DFT results

r²SCAN+rVV10 gives C5H9N2O8Tm (space group C2221) a volume of 9.9 Å³/atom. When it is measured, the volume is 10.21 Å³/atom (296 K, diffraction).
DFT-r2SCAN gives CeCm4N5 (space group No. 166) a plasma frequency of 1.99 eV, a rms Fermi velocity of 3.63 ×10⁵ m/s, a resistivity times mean free path of 55.8 ×10⁻¹⁶ Ω m², a lowest plasma frequency of 1.09 eV, a highest plasma frequency of 2.31 eV and a resistivity times mean free path along best axis of 41.0 ×10⁻¹⁶ Ω m².
r²SCAN + SOC gives AuNb(PO4)2 (space group No. 12) a r2SCAN gap with the coupling of 1.39 eV.
DFT-r2SCAN gives Al2Am6SiS14 (space group No. 143) a mean Bader basin volume (Al) of 4.8 Å³, a mean Bader basin volume (Am) of 20.0 Å³, a mean Bader basin volume (Si) of 5.4 Å³ and a mean Bader basin volume (S) of 26.6 Å³.
DFT-r2SCAN predicts that Hf3Zr2Rh2 (space group No. 12) has a states at Fermi level with spin-orbit coupling of 0.96 per eV per atom and a cohesive energy with spin-orbit coupling of 6.19 eV/atom.
DFT-r2SCAN predicts that Ti6Rh7Al16 (space group No. 225) has a site moments (Ti) of 0.08 μB.
DFT-r2SCAN predicts that Co4SbAs3 (space group Pm) has a nearest neighbours (Co–As) of 2.36 Å and a nearest neighbours (Co–Sb) of 2.51 Å.
r²SCAN+U gives Sr2YAlCr2O7 (space group No. 46) a quadrupole coupling size (Cr) of 14.4 MHz and a highest NQR line (Cr) of 7.24 MHz.
DFT-r2SCAN predicts that CsBa2PuO5 (space group No. 71) has a sizes of spin moments (with spin-orbit coupling, Pu) of 2.63 μB and a net spin moment (with spin-orbit coupling) of 2.86 μB per formula unit.
r²SCAN+U predicts that LaCr2AmO6 (space group No. 26) has an electron density of states mass of 12 m_e, an effective density of conduction states at 300 K of 1.1e+21 per cm³, a distance to the next conduction band of its spin of 0.00 eV, a distance to the conduction bottom of the other spin of 1.52 eV, a hole mass of 12 m_e and a hole density of states mass of 6.8 m_e.
r²SCAN+U gives YCu3O4 (space group No. 223) a magnetisation of 0.26 T and a spin polarisation at Fermi level of -100 %.
DFT-r2SCAN predicts that Y2RuPt3Al4 (space group P-4m2) has a states at the Fermi level per eV per atom of its element (Y 4d) of 0.78, a states at the Fermi level per eV per atom of its element (Ru 4d) of 0.43, a states at the Fermi level per eV per atom of its element (Pt 5d) of 0.19 and a states at the Fermi level per eV per atom of its element (Al 3p) of 0.43.
DFT-r2SCAN predicts that Ti3Nb2Mn3 (space group No. 71) has a volume of 15.4 Å³/atom.
DFT-r2SCAN gives Mg2Rh2Ge (space group No. 127) a resistivity times mean free path along worst axis of 18.9 ×10⁻¹⁶ Ω m².
r²SCAN+rVV10 predicts that C26H36N2O6P2 (space group No. 2) has an electron mass (along c) of 6.8 m_e, an electron mass (at 8° from the normal to the bc plane) of 12 m_e and an electron mass (at 10° from the normal to the ac plane) of 29 m_e.
DFT-r2SCAN predicts that InF3 (space group No. 62) has a volume of 11.4 Å³/atom. Experiment gives InF3 (R-3c) a volume of 15.19 Å³/atom (diffraction).
DFT-r2SCAN gives Sr3Pd2Sn2 (space group No. 57) a states at the Fermi level of 0.36 per eV per atom.
r²SCAN+U gives Cu3(PO4)2·H2O (space group No. 15) an electrons per atom (filled shells, Cu 3d) of 9.2, a band centre from the valence band top (filled shells, Cu 3d) of -3.30 eV, an electrons per atom (filled shells, H 1s) of 0.4, a band centre from the valence band top (filled shells, H 1s) of -7.31 eV, an electrons per atom (filled shells, P 3p) of 1.0 and a band centre from the valence band top (filled shells, P 3p) of -5.34 eV.
r²SCAN+U gives MnTaV2O8 (space group Cmmm) a mean Bader basin volume (Mn) of 7.9 Å³, a mean Bader basin volume (Ta) of 8.8 Å³, a mean Bader basin volume (V) of 6.9 Å³ and a mean Bader basin volume (O) of 11.8 Å³.
DFT-r2SCAN predicts that Rb2Pb4O7 (space group No. 2) has an electron mass (along a) of 0.60 m_e, an electron mass (at 13° from [01−1]) of 0.81 m_e and an electron mass (at 11° from [011]) of 1.8 m_e.
DFT-r2SCAN predicts that LaAgAl2Si (space group No. 107) has a nearest neighbours (Ag–Si) of 2.51 Å, a nearest neighbours (Ag–Al) of 2.58 Å and a nearest neighbours (La–Si) of 3.22 Å.
DFT-r2SCAN gives MnPtAuZn (space group No. 99) a magnetic moment of 0.00 μB/atom.
r²SCAN+rVV10 gives Cs2PbTeSe (space group No. 11) an electrons per atom (filled shells, Cs 5p) of 6.0, a band centre from the valence band top (filled shells, Cs 5p) of -8.47 eV, an electrons per atom (filled shells, Pb 6s) of 1.8, a band centre from the valence band top (filled shells, Pb 6s) of -7.49 eV, an electrons per atom (filled shells, Pb 6p) of 2.0 and an electrons per atom (filled shells, Te 5s) of 1.8.
DFT-r2SCAN predicts that PdIn4 (space group I4/mmm) has a unscreened plasma energy of free electrons of 7.25 eV, a lowest plasmon of 11.46 eV, a plasmonic quality −ε1/ε2 at 633 nm of 1.1, a sunlight absorbed by an opaque piece of 21 %, a daylight through a 10 nm film of 21 % and a width of hyperbolic range of 0.00 eV.